Calculated properties

crystal & space group & case & functional & remark & result & measured \\
\hline
alpha-quartz SiO2 & P3221 & - & non-SCC DFTB (tight binding) & - & energy relative to the P212121 structure -1.78 meV/atom & - \\
GeZrO4 & P-4m2 & - & r2SCAN & - & mean electron effective mass 0.29 m_e & - \\
ScNbSi4 & I4/mmm & - & PBE & - & calculated band gap 0.00 eV & - \\
ordered In0.5Ga0.5Sb & P3m1 & - & PBE & - & lattice constant a 4.533 Å; lattice constant c 7.476 Å; density 5.343 g/cm³; mean distance to the nearest neighbour 2.745 Å; shortest distance from Ga to another atom 2.704 Å & - \\
cubic perovskite barium zirconate & - & - & AM05 & - & volume 14.8 Å³/atom & volume = 14.73 Å³/atom (diffraction) \\
ordered Sc0.5Ga0.5N & R-3m & -0.5% biaxial strain in the (0001) plane & PBEsol & without LO-TO splitting & highest zone-center phonon frequency 645 cm-1 & - \\
gallium antimonide (GaSb) & Cmcm & - & PBEsol & - & density 6.980 g/cm³; mean distance to the nearest neighbour 2.836 Å; lattice constant a 5.646 Å; lattice constant b 6.251 Å; lattice constant c 5.163 Å; shortest distance from Ga to another atom 2.836 Å & GaSb (F-43m): density = 5.61 g/cm³ (300 K) \\
platinum(II) sulfide (PtS) & - & 2D form & PBEsol & - & density of states within about 0.2 eV of the Fermi level 0.526 states/eV per atom & - \\
Ga2SeS & R3m & - & SevenNet-l3i5+D3(BJ) (machine-learned potential) & - & volume 23.1 Å³/atom & - \\
BaAlBO3F2 & P-62c & +0.75% uniaxial strain along [0001] & PET-OMAD-S+D3(BJ) (machine-learned potential) & - & energy relative to the unstrained cell 0.161 meV/atom; uniaxial stress, positive in tension 0.593 GPa & - \\
RhCo3 & Cmmm & - & revPBE & - & net magnetic moment 1.47 μB/atom & - \\
TiTaNbO6 & C2/m & - & SevenNet-0 (machine-learned potential) & without LO-TO splitting & highest zone-center phonon frequency 727 cm-1 & - \\
InTe & Fm-3m & - & PET-OMat-S (machine-learned potential) & - & shear modulus (Hill average) 18.72 GPa; Young's modulus (Hill average) 49.64 GPa; elastic constant C11 74.17 GPa; elastic constant C12 34.17 GPa; elastic constant C44 17.91 GPa; Poisson's ratio (Hill average) 0.326 & - \\
PdNi7 & P2/m & -1.5% biaxial strain in the (001) plane & PBEsol & - & longest distance from Pd to its first shell of neighbours 2.560 Å; strain normal to the (001) plane 0.984 % & - \\
PbSi3C3Sn & P3m1 & -3% uniaxial strain along [11-20] & LDA & doubtful: the cells may differ in a second way, such as a distortion that only some of them made, so their differences needn't come from the stated change & density of states within about 0.4 eV of the Fermi level 0.195 states/eV per atom & - \\
WMo2NbTe8 & Pm & - & rSCAN & - & density of states within about 0.4 eV of the Fermi level 0.300 states/eV per atom & - \\
Hf2ZrNbO8 & Pmm2 & - & PW91 & doubtful & density of states within about 0.4 eV of the Fermi level 0.258 states/eV per atom & - \\
MnFeAl2 & P4/mmm & - & PET-OMat-S (machine-learned potential) & - & lowest optical phonon at the zone centre (negative if imaginary) 68.62 cm⁻¹ & - \\
CoCuSn2 & P-3m1 & -0.5% biaxial strain in the (11-20) plane & PET-MAD-S 1.6 (machine-learned potential) & - & volume 17.5 Å³/atom & - \\
MnFeNi & I4mm & +2.25% uniaxial strain along [001], other dimensions held & PBEsol & not the ground state & calculated band gap 0.00 eV & - \\
Pd4ZnPb & P-6m2 & - & PET-OMat-S (machine-learned potential) & - & formation energy -0.29 eV/atom & - \\
SrTiO3 & Pm-3m & on the lattice of SrFeO3 & PBEsol & - & mean distance to the nearest neighbour 2.055 Å; mean distance from the Ti site to its 6 nearest neighbours 1.898 Å & - \\
RuFeAl2 & P4/mmm & at 4 GPa & optB86b-vdW & doubtful & net magnetic moment 0.20 μB/atom & - \\
ZrNi4In & F-43m & - & SevenNet-l3i5 (machine-learned potential) & - & volume 13.7 Å³/atom & - \\